Computed values

According to DFT (PBEsol), Sr3CuAg2As3 (space group R32) (at 2 GPa) (remark: without LO-TO splitting) has a highest zone-center phonon frequency of 237 cm-1.
At the HSE06 hybrid DFT level, NaHS (space group R3m) shows a volume of 17 Å³/atom.
At the HSE06 hybrid DFT level, Y₅InN₆ (space group P2/m) (+1.6% biaxial strain in the (010) plane) shows a calculated smallest direct gap of 1.586 eV, an energy relative to the unstrained cell of 8.234 meV/atom and a mean in-plane stress, positive in tension of 5.677 GPa.
According to DFT-LDA, CaBe5P4 (space group P-3m1) has a calculated smallest direct gap of 1.342 eV.
At the PBEsol+SOC level, Rb₄GaBr₅ (space group I4) shows a calculated band gap of 3.6 eV.
According to PET-OMat-S+D3(BJ) (machine-learned potential), ZrSnSSe₃ (space group Cm) has a lowest optical phonon at the zone centre (negative if imaginary) of 25.12 cm⁻¹.
According to r2SCAN meta-GGA, CaIn₂P₂ (space group R-3m) (on the lattice of SrIn2P2) has a mean distance to the nearest neighbour of 2.735 Å and a mean distance from the Ca site to its 6 nearest neighbours of 3.022 Å.
According to HSE12+SOC, TaPt2SSe5 (space group P3m1) (+1.6% biaxial strain in the (0001) plane) has a density of states within about 0.2 eV of the Fermi level of 0.201 states/eV per atom.
At the optB88-vdW level, NaCl-type GaTe shows a volume of 26 Å³/atom. As measured, GaTe (C2/m) has a volume of 29.94 Å³/atom (diffraction).
At the PET-MAD-S 1.6 (machine-learned potential) level, PtN₂ (space group Pa-3) (+1.6% biaxial strain in the (001) plane) shows a volume of 10 Å³/atom.
According to HSE06 hybrid DFT, α-Sn (-1% biaxial strain in the (110) plane) (remark: without LO-TO splitting) has a highest zone-center phonon frequency of 199 cm-1. In the lab, Sn (alpha (diamond cubic), Fd-3m) shows a highest zone-centre phonon of 196.7 cm⁻¹ (film, 300 K, Raman mapping).
According to HSE06 hybrid DFT, SrAg₂GaSn (space group C2) has a density of states within about 0.4 eV of the Fermi level of 0.359 states/eV per atom.